First-principles data

HSE06 predicts that weberite-type TaY3O7 (C2221) has a computed electronic band gap of 5.2 eV.
r²SCANh gives Al35MoAs18P18 (Pm) a computed electronic band gap of 0.6 eV.
HSE06 gives Ta3NbV4O20 (Pm) a computed electronic band gap of 3.5 eV.
r2SCAN gives Al2Pt2La (Cmme) (spin-paired calculation) a computed electronic band gap of 0.0 eV.
r²SCAN+rVV10 predicts that Tb5Se6 (C2/m) (remark: 4f levels left out) has a computed electronic band gap of 0.0 eV.
G0W0 with spin-orbit coupling predicts that NaLiZnTe2 (P3m1) has a computed electronic band gap of 2.2 eV.
DD-r²SCANH with spin-orbit coupling predicts that Hg3SeS2 (C2) has a computed electronic band gap of 2.3 eV.
HSE06 gives ScAgO2 (P63/mmc) a computed electronic band gap of 3.6 eV. Experiment gives ScAgO2 (R-3m) an optical gap of 3.8 eV (powder, diffuse reflectance).
HSE06 predicts that OsLa16O16Se3S8 (Cm) has a computed electronic band gap of 1.8 eV.
HSE06 gives USb2O6 (C2/m) a computed electronic band gap of 2.6 eV.
HSE06 predicts that Rb2MgSiTe4 (I-42m) has a computed electronic band gap of 2.1 eV.
HSE06 gives half-Heusler MgLiSb a computed electronic band gap of 1.4 eV.
HSE06 gives SnHgAg2TeS3 (Cm) a computed electronic band gap of 0.7 eV.
HSE06 predicts that BeSr2P2 (Cmc21) has a computed electronic band gap of 0.3 eV.
an optimally tuned hybrid with spin-orbit coupling predicts that VZn2N3 (Cmc21) has a computed electronic band gap of 2.2 eV. In the lab, VZn2N3 (alloy, P63mc) shows a band gap of 2.15 eV (film, optical transmittance edge).
DD-r²SCANH with spin-orbit coupling gives Bi2I4O13 (P212121) a computed electronic band gap of 4.7 eV.